Simulation summary

Cs2TeBrCl5 [I4mm, no. 107] was studied in PBEsol, where its mean atomic volume equals 32.3 A^3/atom.
Hf3WC4 [P4/mmm, no. 123] was studied in r2SCAN, where its mean atomic volume equals 11.8 A^3/atom.
TiVO4 [P21/m, no. 11] was studied in PBEsol, where its mean atomic volume equals 15.9 A^3/atom.
Measurements on LaGaO3 (R-3c) find a volume of 11.91 Å³/atom (diffraction). rhombohedral LaGaO3 was studied in PBEsol, where its mean atomic volume equals 11.7 A^3/atom.
When BN (F-43m) is measured, the volume is 5.91 Å³/atom (diffraction). BN [F-43m, no. 216] was studied in MACE-MPA-0 (machine-learned potential), where its mean atomic volume equals 6.0 A^3/atom.
Within PET-OMat-S (machine-learned potential), SnSiGe2 [P-4m2, no. 115] is found to have a mean atomic volume of 25.7 A^3/atom.
Within MACE-MPA-0 (machine-learned potential), Sn2CSi9 [P3] is found to have a mean atomic volume of 20.5 A^3/atom.
Within PBEsol, Ti2RuOs [Fm-3m, no. 225] is found to have a mean atomic volume of 14.2 A^3/atom.
As measured, CaZnSi2O6 (C2/c) has a volume of 11.18 Å³/atom (diffraction). petedunnite (CaZnSi2O6) [C2/c, no. 15] was studied in PET-OMat-S (machine-learned potential), where its mean atomic volume equals 11.6 A^3/atom.
Experiment gives Cs2MoTlF6 (Fm-3m) a volume of 20.72 Å³/atom (diffraction). Within r2SCAN, Cs2MoTlF6 [Fm-3m, no. 225] is found to have a mean atomic volume of 20.8 A^3/atom.
CsRb3I2Br2 [I4/mmm] was studied in PBEsol+D3(BJ), where its mean atomic volume equals 43.9 A^3/atom.
Experiment gives RhSi (P21/c) a volume of 13.04 Å³/atom (diffraction). RhSi [P21/c] was studied in PBE, where its mean atomic volume equals 13.6 A^3/atom.
Mg3ZnSn2Ge2N8 [P1, no. 1] was studied in PET-OMat-S (machine-learned potential), where its mean atomic volume equals 13.1 A^3/atom.
TiNiSi2 [Pmmn, no. 59] was studied in PET-OMat-S (machine-learned potential), where its mean atomic volume equals 13.6 A^3/atom.
Ga2SeS [P63mc, no. 186] was studied in r2SCAN+D3(BJ), where its mean atomic volume equals 23.0 A^3/atom.
Hg4SeS3 [P-43m, no. 215] was studied in SevenNet-0 (machine-learned potential), where its mean atomic volume equals 28.0 A^3/atom.
Within PBEsol, SrMgHfTiO6 [Pmm2, no. 25] is found to have a mean atomic volume of 13.0 A^3/atom.
CdPO3 [R3, no. 146] was studied in SevenNet-0+D3(BJ) (machine-learned potential), where its mean atomic volume equals 16.8 A^3/atom.
WMo2S3Se3 [Cm] was studied in PET-OMAD-S+D3(BJ) (machine-learned potential), where its mean atomic volume equals 17.6 A^3/atom.
Within PET-MAD-S 1.6+D3(BJ) (machine-learned potential), SnPtS2Se2 [P2/m, no. 10] is found to have a mean atomic volume of 22.4 A^3/atom.
Experiment gives As (R-3m) a volume of 21.33 Å³/atom (78 K, diffraction). Within PBE, As [Pm-3m] is found to have a mean atomic volume of 20.4 A^3/atom.
IrPd2NiGe2 [P-4m2, no. 115] was studied in PET-OMat-S (machine-learned potential), where its mean atomic volume equals 14.9 A^3/atom.
Within PBE, InAlN2 [P3m1, no. 156] is found to have a mean atomic volume of 13.3 A^3/atom.
In the lab, ZrO2 (Pca21) shows a volume of 11.28 Å³/atom (diffraction). ZrO2 [Pca21, no. 29] was studied in r2SCAN, where its mean atomic volume equals 11.4 A^3/atom.
Within PBE, InGaAl2O6 [Cm, no. 8] is found to have a mean atomic volume of 11.2 A^3/atom.
Mg2TiSnO6 [R3, no. 146] was studied in rigid-ion Morse (force field), where its mean atomic volume equals 11.0 A^3/atom.
Within MACE-MPA-0 (machine-learned potential), Zr2Ti2NbN5 [C2/m, no. 12] is found to have a mean atomic volume of 11.0 A^3/atom.
In the lab, Ti (P63/mmc) shows a volume of 17.66 Å³/atom (diffraction). Ti [Fm-3m, no. 225] was studied in MACE-MPA-0 (machine-learned potential), where its mean atomic volume equals 17.4 A^3/atom.
As measured, YN (Fm-3m) has a volume of 14.50 Å³/atom (diffraction). Within PBEsol, rock-salt YN [Fm-3m] is found to have a mean atomic volume of 14.3 A^3/atom.
Within PET-OMat-S (machine-learned potential), Sc2NbVAl4Sb4 [C222, no. 21] is found to have a mean atomic volume of 19.7 A^3/atom.
When TiO2 (P42/mnm) is measured, the volume is 10.41 Å³/atom (diffraction). Within MACE-MPA-0+D3(BJ) (machine-learned potential), rutile (TiO2) is found to have a mean atomic volume of 10.5 A^3/atom.
Within PBE+D3(BJ), Hf2ZrSnO8 [I-42m, no. 121] is found to have a mean atomic volume of 11.4 A^3/atom.